Calculated properties

We ran DFT (r2SCAN) on dilithium disulfide (Li2S2) (No. 136) and found that its volume is 19.4 Å³/atom.

As measured, La2GeI2 (P-3m1) has a volume of 37.29 Å³/atom (diffraction). When La2GeI2 (No. 164) is calculated with r2SCAN+D4, the volume is 38.3 Å³/atom.

We ran DFT (r2SCAN) on Ga2Ru2AcB (No. 123) and found that its volume is 17.3 Å³/atom.

We ran r2SCAN+rVV10 on MoO3·2H2O (No. 1) and found that its volume is 10.6 Å³/atom.